First-principles data

1. CSi₃O₈ [No. 160]: MACE-MPA-0 (machine-learned potential) lowest zone-center optical phonon frequency (negative if imaginary) -203.2 cm-1
2. ZrFe₆Si₆ [No. 191]: PBE (remark: doubtful) density of states N(E) averaged over approximately E_F ± 0.4 eV 0.801 states/eV per atom, maximum local spin moment 1.393 μ_B
3. InAuTe [P63/mmc]: PBEsol density 9.265 g cm⁻³, mean nearest-neighbour distance 2.958 Å, ⟨d⟩ from the In site to its 6 NNs 3.404 Å
4. YGaTl [No. 189]: SevenNet-l3i5 (machine-learned potential) C44 12.21 GPa
5. Ge₃Si [No. 156], -1.5% uniaxial strain along [0001], other dimensions held: HSE06 computed E_g (direct) 0.531 eV
6. rock salt NaBr [No. 225], at 1.5 GPa: RPBE hole effective mass (harmonic mean over directions) 1.113 m_e
7. Ta₂O₅ [No. 11]: CHGNet 0.3.0+D3(BJ) (machine-learned potential) mean atomic volume 12.2 Å³/atom; vs expt.: Ta2O5 (Pmmm): volume = 12.73 Å³/atom (diffraction)
8. WReTe₄ [No. 187], at 3 GPa: rev-vdW-DF2 mean atomic volume 23.9 Å³/atom